Simulation summary

r2SCAN+rVV10 gives lithium hydroxide (LiOH) (#186) a magnetization M of 0.00 μB/atom. HSE gives SrCu2SiSe4 (#40) a heat of formation of -0.80 eV atom⁻¹. HSEsol gives CdGa2SiN4 (#82) a calculated minimum direct band gap of 2.94 eV and a mass per unit volume of 6.15 g cm⁻³. r²SCAN predicts that Ag5Pb2O6 (#12) has a volume per atom of 16.7 A^3/atom. In experiments on Ag5Pb2O6 (P-31m), the volume is 15.13 Å³/atom (diffraction). r²SCAN gives Rb2CoO3 (#63) a mass per unit volume of 3.88 g cm⁻³ and a cohesive energy per atom of 3.91 eV atom⁻¹. r²SCAN gives Li2Nb7O11 (#164) a heat of formation of -2.50 eV atom⁻¹. r²SCAN predicts that NaBO2 (I-42d) has a mass per unit volume of 3.24 g cm⁻³, an E_hull (compound itself excluded from the hull) of 75 meV atom⁻¹ and a cohesive energy per atom of 5.60 eV atom⁻¹. Measurements on NaBO2 (R-3c) find a density of 2464 kg/m³ (298 K). GGA-PBE predicts that delafossite AgLuO2 has a volume per atom of 16.1 A^3/atom. r2SCAN+rVV10 predicts that MgGa2ZrN4 (#164) has a magnetization M of 0.00 μB/atom. HSE gives CsLaS2 (#194) a calculated bandgap of 3.53 eV. r²SCAN predicts that KInSn2 (P212121) has a heat of formation of -0.28 eV atom⁻¹. a learned potential, in random cells that it relaxed and DFT didn't gives NaYCu2O4 (#123) (pair: Na Y) a MLIP ordering energy of 51 meV atom⁻¹.